Within DFT-LDA, N6Zr5 in C2/m is found to have a magnetic moment per atom of 0.00 μB per atom.
Within r²SCAN, MoPd4 in R-3m is found to have a shear modulus of 53 GPa and a Young's modulus E of 145 GPa.
Within r²SCAN+rVV10, the (11-20) surface plane of HgMg4S5 in R3m is found to have a surface formation energy of 0.67 J m-2.
Cs3STe2 in P-62m was studied in r²SCAN+rVV10, where its volume per atom equals 47.6 Å³ per atom.
The (0001) surface plane of Li2N2Zr in P-3m1 was studied in r²SCAN, where its ionisation energy equals 2.42 eV.
chalcopyrite CuGaTe2 was studied in HSE, where its calculated lowest direct bandgap equals 1.37 eV and its calculated band gap in the presence of spin-orbit coupling equals 1.12 eV. When it is measured, the band gap is 1.24 eV (chalcopyrite) and the band gap is 1.24 eV (chalcopyrite, direct).
Within the study of adsorption in BEEF-vdW (on RPBE's structures), the (111) surface plane of Co2NZr4 in Fd-3m is found to have a BEEF-vdW ensemble spread of the O* binding energy of 0.24 eV.
LaHfF7 in P21 was studied in r²SCAN, where its density equals 4.81 g/cm^3, its energy relative to competing phases equals 27 meV atom⁻¹ and its E_coh per atom equals 6.07 eV/atom.
Within GGA-PBEsol, Pd7RhSb16Sm8 in I-4m2 is found to have a volume per atom of 23.2 Å³ per atom.
The (210) surface plane of A15 Mo3Sn in Pm-3n was studied in r²SCAN+rVV10, where its surface formation energy equals 2.69 J m-2.
Fe3Si2O8 in P21/c was studied in r²SCAN, where its shear modulus equals 67 GPa and its Young's modulus E equals 172 GPa.
The (111) surface plane of Cr5W3 in Amm2 was studied in r²SCAN, where its surface formation energy equals 2.98 J m-2.
Within r²SCANh, Cu16Ge8Hg7S32Zn in Cm is found to have a calculated E_gap of 1.13 eV.
Within r²SCAN, the (123) surface plane of Ba6F26Mg7 in Immm is found to have an ionisation energy of 8.18 eV.
Within r²SCAN+rVV10, As2BaP in C2 is found to have an incompressibility of 44 GPa.
BaCaO6Ti2 in Fm-3m was studied in r²SCAN, where its shear modulus equals 119 GPa and its Young's modulus E equals 294 GPa.
Within DFT-LDA, orthorhombic PtSi in Pnma is found to have an incompressibility of 204 GPa.
Within r²SCAN, FeMoSi in Pnma is found to have a minimum anti-site pair energy of 1.31 eV.
Within r²SCAN+U, MgNi2O3 in Immm is found to have a max. atomic moment of 1.67 μB, a saturation magnetic polarisation J_s of 0.00 T and a ferromagnetic stabilization energy relative to the lowest competing magnetic order of -79 meV per magnetic atom.
MgV4O8 in P-1 was studied in r²SCAN+U, where its shear modulus equals 61 GPa and its Young's modulus E equals 154 GPa.
HfK4O4 in P-1 was studied in r²SCAN, where its density equals 3.63 g/cm^3, its energy relative to competing phases equals -72 meV atom⁻¹ and its E_coh per atom equals 4.62 eV/atom.
Within r²SCAN, the (041) surface plane of AuPbPd in Cmcm is found to have an E_vac − E_F of 4.33 eV.
Ga2IrNi5 in Pbam was studied in r²SCAN, where its magnetic moment per atom equals 0.29 μB per atom.
O4Sr2Ti in Pbam was studied in G₀W₀@r²SCAN, where its calculated fundamental band gap from G₀W₀ equals 4.73 eV. Experiment gives O4Sr2Ti (Ruddlesden-Popper n=1 layered perovskite, tetragonal, I4/mmm) a band gap of 3.33 eV (powder, UV-Vis diffuse reflectance).